DFT results

At the r2SCAN level, Mg4S3Se2Zn (R3m, no. 160) (+1% (0001) biaxial strain) shows a volume of 23.7 Å³ per atom.
At the HSE06+D3(BJ) level, S4Se2Sn3 (C2/m, no. 12) (ε_[010] = -3%, uniaxial) shows a volume of 22.5 Å³ per atom.
At the SevenNet-l3i5 (machine-learned potential) level, inverse Heusler CoFe2Ga shows a volume of 11.6 Å³ per atom. Measurements on CoFe2Ga (Fm-3m) find a volume of 11.99 Å³/atom (diffraction).
According to SCAN, half-Heusler AsCoTi (at a pressure of 12 GPa) has a volume of 13.4 Å³ per atom.
At the r2SCAN level, CSi (P3m1, no. 156) (ε_[11-20] = -3%, uniaxial) shows a volume of 10.1 Å³ per atom. In experiments on unstrained CSi (51-layer polytype, R3m), the volume is 10.34 Å³/atom (diffraction).
At the SOGGA level, rock-salt ClNa (Fm-3m, no. 225) shows a volume of 21.8 Å³ per atom. When it is measured, the volume is 22.42 Å³/atom (295 K, diffraction).
At the r2SCAN level, ordered Mg0.5Zn0.5S (R-3m, no. 166) shows a volume of 22.7 Å³ per atom.
According to AM05, LuNbO4 (P21/c, no. 14) has a volume of 12.9 Å³ per atom.
According to PET-OMAD-S (machine-learned potential), ordered PbS0.75Se0.25 (R3m, no. 160) (remark: doubtful: the cells may differ in a second way, such as a distortion that only some of them made, so their differences needn't come from the stated change) has a volume of 27.3 Å³ per atom.
At the MEAM (force field) level, AlN (P42/mnm, no. 136) (+1% (110) biaxial strain) (remark: doubtful: it relaxed to a cell whose proportions differ from the given one's by over 8%) shows a volume of 10.9 Å³ per atom. Measurements on unstrained AlN (P63mc) find a volume of 10.43 Å³/atom (diffraction).
At the rMS-RPBEl level, AuCs2Sb (Cmcm, no. 63) shows a volume of 46.8 Å³ per atom.
According to PBEsol+D3(BJ), Cd3SSe2 (I-4m2, no. 119) has a volume of 26.0 Å³ per atom.
According to optB88-vdW, F5K2MoO (I4mm, no. 107) has a volume of 15.8 Å³ per atom.
At the HSE06 level, Ge3Se4O2 (P1) shows a volume of 23.5 Å³ per atom.
According to r2SCAN, CaTi2Se5 (C2) has a volume of 25.0 Å³ per atom.
According to TM, Mg6Pd2Al (P-3m1) has a volume of 17.7 Å³ per atom.
At the MS2 level, cubic Cu3N (+0.8% (110) biaxial strain) shows a volume of 13.7 Å³ per atom. Measurements on unstrained Cu3N (Pm-3m) find a volume of 13.87 Å³/atom (diffraction).
According to r2SCAN+SOC, Au2Cs3P2Rb (Pm, no. 6) has a volume of 34.3 Å³ per atom.
At the PBEsol level, Li2Pb2Se3 (C2/m, no. 12) shows a volume of 24.6 Å³ per atom.
According to r2SCANh, SiSn (P63mc) (-1% biaxial strain in the (0001) plane) has a volume of 26.6 Å³ per atom.
At the PBEsol level, Ge (I4/mmm, no. 139) shows a volume of 18.3 Å³ per atom. Measurements on Ge (Fd-3m) find a volume of 22.63 Å³/atom (diffraction).
At the PBEsol level, Li2BaAsP (I4mm) shows a volume of 20.4 Å³ per atom.
According to PBEsol, RhZnAl4 (I41/amd) has a volume of 16.9 Å³ per atom.
At the r2SCAN level, AgCsMgO2 (Cmme, no. 67) shows a volume of 19.3 Å³ per atom.
At the LDA level, AlAs2GaIn2PSb (Pm, no. 6) shows a volume of 25.6 Å³ per atom.
At the HSE06 level, C4Ta3W (Amm2, no. 38) shows a volume of 13.5 Å³ per atom.
At the HSE06 level, In3B2NP4 (R3m) shows a volume of 17.6 Å³ per atom.
According to HSE06, CGaMo2 (C2/m, no. 12) has a volume of 13.4 Å³ per atom.
At the PBEsol level, BiCaLi (P63mc, no. 186) shows a volume of 31.4 Å³ per atom.
At the PET-MAD-S 1.6 (machine-learned potential) level, SnSi3Ge4 (R3m) shows a volume of 23.1 Å³ per atom.
According to r2SCAN+SOC, BaSrZn2In2 (P-3m1) has a volume of 29.0 Å³ per atom.
At the PBEsol level, CdInLiSe3 (Cm, no. 8) (-1.2% (001) biaxial strain) shows a volume of 26.2 Å³ per atom.